| crystal | symmetry | case | theory | remark | computed band gap [eV] | measured |
|---|---|---|---|---|---|---|
| Pb₃CdSe₄ | Amm2, orthorhombic | at 1 GPa | M08-SO | - | 2.6 | - |
| ordered Ca₂Sn₀.₅Ge₀.₅Te₃ | C2/m, monoclinic | - | DD-r²SCANH | - | 1.6 | - |
| ZrSe₂ | R3̄m, rhombohedral | on the lattice of SnSe2 | HSEsol | - | 1.0 | unstrained ZrSe2 (phase not stated): band gap = 1.2 eV (single crystal, 298 K, indirect, E perpendicular to c, optical transmission) |
| La₃Ni₂O₆ | I4/mmm, tetragonal | at 8 GPa | PBEsol+DMFT | - | 0.0 | - |
| scheelite-type CaMoO₄ | I4₁/a, tetragonal | +2.25% shear strain between [110] and [001] | GW (G0W0 from PBE) | - | 5.6 | unstrained CaMoO4 (tetragonal scheelite, I41/a): band gap = 3.79 eV (powder, UV-vis diffuse reflectance) |
| LiNi₅ | P6̄2m, hexagonal | - | MS0 | - | 0.0 | - |
| RbNaCdTe2 | C2 | - | PBEsol | - | 1.0 | - |
| VPd₄Au₃ | Fmmm, orthorhombic | -3% biaxial strain in the (001) plane, other dimensions held | r2SCAN | - | 0.0 | - |
| Ba₅Bi₂OSe | P4/mmm, tetragonal | on the lattice of Ba5Bi2OTe | M06-SX | - | 1.0 | - |
| Bi2Sb2STe5 | R3m | +2% uniaxial strain along [11-20] | LDA | - | 0.4 | - |
| Sc₂ZrNiCu₂Al₃ | Amm2, orthorhombic | +1.5% biaxial strain in the (100) plane | HSE06 | - | 0.0 | - |
| Sc₈Au₆CdIn | C2/m, monoclinic | - | PBEsol | - | 0.0 | - |
| Zr₂PdS₆ | P1̄, triclinic | on the lattice of Ti2PdS6 | LDA | - | 0.0 | - |
| NbSiC₂ | R3m, rhombohedral | - | HSE06 | - | 0.0 | - |
| Sc₄BSb₂ | I4/mmm, tetragonal | -3% biaxial strain in the (100) plane, other dimensions held | N12 | - | 0.0 | - |
| LiTiPtGa | P4̄3m, cubic | - | r2SCAN | - | 0.0 | - |
| TaMoCo3Cu | R3m | - | HSEsol | - | 0.0 | - |
| orthorhombic KCNS | - | +3% uniaxial strain along [100], other dimensions held | PBEsol | - | 4.0 | - |
| VNi₂Se₆ | C2/m, monoclinic | on the lattice of VNi2Te6 | HSE06 | - | 0.0 | - |
| monoclinic Cu₂SiS₃ | Cc, monoclinic | +3% biaxial strain in the (001) plane, other dimensions held | EV93 | - | 1.4 | unstrained Cu2SiS3 (Cc): band gap = 2.56 eV (powder) |
| ScCuS₂O₈ | C2/m, monoclinic | - | r2SCAN | - | 2.4 | - |
| Mn₂NiSn | P4/mmm, tetragonal | - | LDA+SOC | - | 0.0 | - |
| Ba2CoB2O6 | R-3m | +2.4% biaxial strain in the (0001) plane | optB88-vdW | - | 0.0 | - |
| Pb₄GeSe₃Te₂ | R3̄m, rhombohedral | - | PBE0 | - | 1.2 | - |
| Sc₂GaF₉ | P3̄m1, trigonal | -3.6% uniaxial strain along [0001] | GLLB-SC | - | 11.3 | - |
| PuGe₂ | C2/c, monoclinic | +1.5% uniaxial strain along [001] | HSE06 | - | 0.0 | - |
| VZr₄S₆Se₄ | P3m1, trigonal | - | HSE06 | - | 0.0 | - |
| ordered Zn₀.₃₇₅Hg₀.₆₂₅S | Pm, monoclinic | on the lattice of Zn3Cd5S8 | revPBE0 | - | 2.0 | - |
| NiO | - | atomically thin sheet, on the lattice of SnO | WC | doubtful | 0.0 | - |
| AuCuIn₂ | P3m1, trigonal | - | r²SCAN+rVV10 | - | 0.0 | - |
| CoCuAuAgSn4 | Cm | - | HSE06 | - | 0.0 | - |
| BaSrSbBr | R3m | on the lattice of BaSrSbI | HSE06 | - | 1.8 | - |